First-principles data

- ZnCa4O5 (I4, No. 79): MACE-MPA-0+D3(BJ) (machine-learned potential) bulk modulus 111 GPa
- WC-type NbN (P-6m2, No. 187), under uniaxial strain of -3% in the [11-20] direction, other dimensions fixed: r2SCAN (remark: without LO-TO splitting) highest zone-center phonon frequency 561 cm⁻¹
- GaAu2MgCa (I-4m2, No. 119): r2SCAN formation energy -0.64 eV per atom
- KGeBi (R3m, No. 160): PET-OMat-S (machine-learned potential) elastic constant C44 10.84 GPa, Poisson's ratio (Hill average) 0.257, longitudinal speed of sound in a polycrystal 2.731 km/s, transverse speed of sound in a polycrystal 1.562 km/s, elastic Debye temperature 157.0 K
- SrZn2P2 (I4/mmm): SOGGA11 (remark: without LO-TO splitting) highest zone-center phonon frequency 271 cm⁻¹ [measured: SrZn2P2 (P-3m1): highest zone-centre phonon 313 cm⁻¹ (film, Raman)]
- GaIn2N3 (I-4m2, No. 119): HSE06 (remark: doubtful: it includes the strain energy of another functional's geometry) formation energy -0.08 eV per atom
- Sc6O (P-31m), at 1 GPa: PBEsol (remark: without LO-TO splitting) highest zone-center phonon frequency 385 cm⁻¹
- HgTiHf (P4/nmm, No. 129): MS2 density of states within about 0.2 eV of the Fermi level 0.993 states/eV per atom
- SrBa2SO6 (Fm-3m, No. 225): LDA calculated band gap 3.42 eV
- Sn2Cd2AsP2Sb (C2, No. 5): HSE06 mean electron effective mass 0.04 electron masses
- MnIrZrMg (F-43m, No. 216): r2SCAN formation energy -0.49 eV per atom
- InSe (Pnnm, No. 58): PET-OMat-S (machine-learned potential) formation energy -0.49 eV per atom [measured: InSe (phase not stated): formation enthalpy -118 kJ/mol, or -0.6115 eV/atom (powder, 298.15 K, uncertainty 13 kJ/mol, auxiliary data not documented, oxygen combustion calorimetry)]
- Cd5S3Se2 (I-4m2, No. 119), uniaxial strain ∥ [001]: -1%: optB86b-vdW calculated band gap 0.70 eV
- HgF2 (P3m1, No. 156): HSE06 (remark: doubtful: it includes the strain energy of another functional's geometry) formation energy -1.41 eV per atom [measured: HgF2 (Fm-3m): formation enthalpy -400 kJ/mol (298 K)]
- AgTa8 (I4/mmm, No. 139): PBEsol (remark: without LO-TO splitting) highest zone-center phonon frequency 179 cm⁻¹
- ZnCuPdLa (R3m, No. 160), (11-20)-plane biaxial strain: -2.4%: r2SCAN lattice constant a 4.306 Å, lattice constant c 14.26 Å, density 7.960 g/cm³, mean distance to the nearest neighbour 2.615 Å, shortest distance from Cu to its first shell of neighbours 2.501 Å, longest distance from Cu to its first shell of neighbours 3.144 Å
- Cd6S2TeSe3 (Cm, No. 8): r2SCAN (remark: doubtful) mean electronic relative permittivity 6.493, long-wavelength refractive index (mean over directions) 2.548
- SnPt4Ti4Si3 (P-43m, No. 215): r2SCAN mean electron effective mass 0.61 electron masses
- W6AlTa (P4/mmm, No. 123): PBEsol bulk modulus 273 GPa
- Zn3Au4Hf (P4/mmm, No. 123): PBEsol bulk modulus 142 GPa
- Y2CdSiO6 (R-3, No. 148): HSE06 volume 11.6 Å³ per atom
- InCd2KTe3Se (Cm, No. 8): PBEsol transverse speed of sound in a polycrystal 1.340 km/s, elastic Debye temperature 137.7 K
- Ga3BN2P2 (P-4m2, No. 115): PBEsol (remark: without LO-TO splitting) highest zone-center phonon frequency 710 cm⁻¹
- InAu2Y (Fm-3m, No. 225), lattice parameters set to ZrAu2In values: SevenNet-l3i5 (machine-learned potential) (remark: without LO-TO splitting) highest zone-center phonon frequency 154 cm⁻¹